Simulation summary

- CdSnO2 (P4mm), at the lattice parameters of PbSnO2: LDA calculated minimum vertical band gap 1.019 eV
- K2TiMoO6 (P4/mmm), at 10 GPa: SCAN mean density of states in a window of roughly ±0.2 eV centred on EF 0.090 states/eV per atom
- AuCu2I3 (P3m1): PBEsol heat of formation -0.19 eV/atom
- GaAlNSb (R3m): PBEsol V/N 17.3 Å3/atom
- Zn2SSe (Pmn21), +1.6% biaxial strain in the (010) plane: HSE06@PBE calculated bandgap energy 2.57 eV
- Pd2Ni3 (Immm), spins ferromagnetic: PBE unit-cell parameter a 2.671 Å, lattice parameter b 3.550 Å, lattice parameter c 13.54 Å, density ρ 10.06 g/cm^3, average distance from each atom to its closest neighbor 2.501 Å
- HfSTe (P-3m1): rev-vdW-DF2 mean density of states in a window of roughly ±0.2 eV centred on EF 0.358 states/eV per atom
- GaAl6NAs6 (Cm): HSE06@PBE calculated bandgap energy 1.38 eV
- Ga2AlAs3 (Imm2), (001) biaxial strain, ε = +0.75%: r2SCAN unit-cell parameter a 4.044 Å, lattice parameter b 12.12 Å, lattice parameter c 5.628 Å, density ρ 4.709 g/cm^3, average distance from each atom to its closest neighbor 2.460 Å, minimum first-shell coordination distance d_min of Al 2.459 Å
- PbHf3C3Sn (P3m1), pressurized to 6 GPa: AM05 mean density of states in a window of roughly ±0.2 eV centred on EF 0.218 states/eV per atom
- tetragonal ZrOS, (001) biaxial strain, ε = -1%: GW (G0W0@PBE) calculated minimum vertical band gap 1.712 eV
- Cs2AgScCl6 (P-3m1): PBE (remark: doubtful) directionally averaged hole effective mass (harmonic mean) 6.088 m0
- Ca2In (Pnma), (001) biaxial strain, ε = -1%: PET-OMAD-S (machine-learned potential) V/N 30.3 Å3/atom [expt.: unstrained Ca2In (Pnma): volume = 32.53 Å³/atom (diffraction)]
- rock-salt NbC (Fm-3m), at 3 GPa: PBEsol (remark: without LO-TO splitting) ω_max(Γ) 554 cm-1 [expt.: NbC (Fm-3m) at ambient pressure: zone-centre TO phonon = 17 THz (zone-centre optical mode, TO and LO not distinguished)]
- W3MoB8 (P3m1): PBEsol mean density of states in a window of roughly ±0.4 eV centred on EF 0.282 states/eV per atom
- Ag2Cu3Al3 (C2/m): LAK mean density of states in a window of roughly ±0.2 eV centred on EF 0.216 states/eV per atom